GaAlO3 [R3, #146], (0001) in-plane biaxial strain of +2.25% | HSE06@PBE | calculated Eg: 4.76 eV; vs observed: GaAlO3 (alloy, R-3c): band gap = 6.45 eV (film, XPS energy-loss onset)
BiSbSeTe2 [Imm2, #44] | DFT (PBEsol) | mean density of states in a window of roughly ±0.2 eV centred on EF: 0.648 states/eV per atom
Ga5AlP6 [Pm, #6], (001) in-plane biaxial strain of +1.5% | DFT (PBEsol) | a-axis lattice constant: 6.763 angstrom | b: 3.907 angstrom | unit cell dimension c: 9.360 angstrom | volumetric mass density: 3.769 g/cm³ | nearest-neighbor distance averaged over all atoms: 2.359 angstrom | smallest first-neighbour distance of phosphorus: 2.355 angstrom
CuCd2ZnO4 [Pm, #6] | SevenNet-0 (machine-learned potential) | bulk modulus B: 99 GPa